AlSbTe (I-4m2, no. 119) was studied in r²SCANh, where its volume per atom equals 44 Å³ per atom.
Within r²SCAN+rVV10, AgBi<sub>2</sub>O<sub>2</sub>I<sub>3</sub> (P4/nmm, no. 129) is found to have a volume per atom of 26 Å³ per atom.
Within r2SCAN, Cr4CoGaSi2 (I4/mcm, No. 140) is found to have a maximum local magnetic moment of 2.59 μ_B, a magnetic polarization J of 0.00 T, a magnitude of the spin polarisation of the Fermi-level density of states of 0.0 % and a lowest energy among non-FM spin configurations, referenced to FM of -184 meV per magnetic atom.
Sc<sub>2</sub>TcO<sub>5</sub> (C2/m, no. 12) was studied in HSE06, where its calculated energy band gap equals 3.3 eV.
Ti<sub>2</sub>SeS<sub>3</sub> (P3m1, no. 156) was studied in r²SCAN+rVV10, where its volume per atom equals 20 Å³ per atom.
Ti<sub>3</sub>Pt<sub>5</sub> (Ibam, no. 72) was studied in PBE, where its volume per atom equals 16 Å³ per atom. When it is measured, the volume is 15.21 Å³/atom (diffraction).
CoMn<sub>2</sub>Fe<sub>3</sub>O<sub>8</sub> (R-3m, no. 166) was studied in r²SCAN+U, where its net magnetic moment μ equals 0.6 Bohr magnetons per atom.
Within r²SCAN+rVV10, BaCu<sub>2</sub>SnS<sub>4</sub> (Ama2, no. 40) is found to have a ρ<sub>calc</sub> of 4.61 g/cm3, an E<sub>hull</sub> (compound itself excluded from the hull) of -7 meV/atom and a cohesion energy of 4.26 eV/atom. Experiment gives BaCu2SnS4 (trigonal, P31) a density of 4.574 g/cm³ (single crystal, calculated from X-ray cell).
Within r²SCAN+rVV10, Ag<sub>5</sub>AsS<sub>4</sub>Br<sub>2</sub> (Amm2, no. 38) is found to have a ρ<sub>calc</sub> of 5.53 g/cm3, an E<sub>hull</sub> (compound itself excluded from the hull) of 2 meV/atom and a cohesion energy of 3.09 eV/atom.
Zr<sub>2</sub>Mn<sub>3</sub>Co<sub>3</sub>Ir<sub>2</sub> (R3m, no. 160) was studied in r2SCAN, where its ρ<sub>calc</sub> equals 10.30 g/cm3, its cohesion energy equals 5.40 eV/atom and its DOS at the Fermi level equals 0.33 per eV per atom.
LiPdAs (P6<sub>3</sub>/mmc, no. 194) was studied in r2SCAN, where its ρ<sub>calc</sub> equals 6.88 g/cm3, its E<sub>hull</sub> (compound itself excluded from the hull) equals 57 meV/atom, its cohesion energy equals 3.41 eV/atom and its DOS at the Fermi level equals 0.37 per eV per atom.
Within PBE, Ni2CoCl6 (P-31m) is found to have an E<sub>form</sub> of -0.7 eV/atom.
Within HSE06, CoPt<sub>3</sub>O<sub>6</sub> (Cmmm, no. 65) is found to have a volume per atom of 11 Å³ per atom.
Mg<sub>2</sub>Ni<sub>5</sub>In<sub>3</sub> (R-3m, no. 166) was studied in PBEsol, where its volume per atom equals 14 Å³ per atom.
Li<sub>3</sub>Fe<sub>2</sub>(PO<sub>4</sub>)<sub>3</sub> (R-3, no. 148) was studied in r²SCAN+U, where its ρ<sub>calc</sub> equals 3.07 g/cm3 and its E<sub>hull</sub> (compound itself excluded from the hull) equals 6 meV/atom.
NbVCo<sub>2</sub>Si<sub>2</sub> (Pmn2<sub>1</sub>, no. 31) was studied in PBEsol, where its net magnetic moment μ equals 0.0 Bohr magnetons per atom.
NaSi<sub>2</sub>BO<sub>6</sub> (C2, no. 5) (gap: HSE06, wavelength: 589, thickness: 500) was studied in r²SCAN with independent particles and HSE06's gap, at long wavelengths, where its zero-frequency IPA refractive index n(0) equals 1.52 and its zero-frequency birefringence at the independent-particle level equals 0.008.
KLiTl<sub>2</sub>O<sub>4</sub> (I-42m, no. 121) was studied in a search for the first decomposition (r²SCAN), in part estimated by learned potentials (remark: the crystal is unstable), where its energy cost of O<sub>2</sub> loss equals -1.63 eV per molecule.
ScMgGa (F-43m, no. 216) was studied in HSE06 with spin-orbit coupling, where its ΔE<sub>g</sub> (smallest vertical gap minus band gap, HSE06 with SOC) equals 0.29 eV and its HSE06 band gap reduction due to spin-orbit coupling equals 0.00 eV.
Within r2SCAN, MnNi<sub>3</sub>N (Pm-3m, no. 221) is found to have a maximum local magnetic moment of 4.13 μ_B, a magnetic polarization J of 1.19 T, a magnitude of the spin polarisation of the Fermi-level density of states of 67 % and a lowest energy among non-FM spin configurations, referenced to FM of 57 meV per magnetic atom.
K<sub>3</sub>Au<sub>3</sub>As<sub>2</sub> (R-3m, no. 166) was studied in r²SCAN+rVV10, where its K<sub>0</sub> equals 29 GPa.
Na<sub>2</sub>EuScO<sub>4</sub> (Cm, no. 8) was studied in the free ion's multiplets, where its effective paramagnetic moment μ<sub>eff</sub> of the isolated f-electron ion at 300 K equals 3.1 μ_B.
Within r2SCAN, Li2C2O4 (P21/c) is found to have a calculated energy band gap of 3.8 eV.
Within r2SCAN, U<sub>2</sub>TaWN<sub>6</sub> (P-1, no. 2) is found to have a maximum local magnetic moment of 1.42 μ_B, a magnetic polarization J of 0.00 T, a magnitude of the spin polarisation of the Fermi-level density of states of 0.0 % and a lowest energy among non-FM spin configurations, referenced to FM of -8.4 meV per magnetic atom.
U<sub>2</sub>TaC<sub>3</sub> (P-3m1, no. 164) was studied in PBE, where its volume per atom equals 13 Å³ per atom.
Within r²SCAN+U+rVV10, Tl<sub>2</sub>NiFeCl<sub>6</sub> (P4/mmm, no. 123) is found to have an E<sub>form</sub> of -1.1 eV/atom.
Within r²SCAN+rVV10, Tl<sub>3</sub>GaF<sub>6</sub> (P2<sub>1</sub>/c, no. 14) is found to have an E<sub>form</sub> of -2.4 eV/atom.
Fe<sub>2</sub>ThUO<sub>6</sub> (Pmc2<sub>1</sub>, no. 26) was studied in r²SCAN+U, where its calculated energy band gap equals 0.8 eV.
NiMnO<sub>3</sub> (R3c, no. 161) was studied in r²SCAN+rVV10, where its calculated E<sub>g</sub> (direct) equals 1.03 eV. Experiment gives NiMnO3 (rhombohedral, R-3) a band gap of 2.2 eV (nanostructure, UV-visible absorption).
BaCuP<sub>7</sub> (P2<sub>1</sub>, no. 4) was studied in r2SCAN, where its calculated energy band gap equals 1.5 eV.
Ca2CuZn2P3 (P63/mmc) was studied in PBE, where its ρ<sub>calc</sub> equals 4.00 g/cm3, its E<sub>hull</sub> (compound itself excluded from the hull) equals -1 meV/atom and its cohesion energy equals 3.28 eV/atom.
K<sub>3</sub>LiSiO<sub>4</sub> (C2, no. 5) was studied in PBE, where its volume per atom equals 17 Å³ per atom. Experiment gives K3LiSiO4 (P21/c) a volume of 15.41 Å³/atom (diffraction).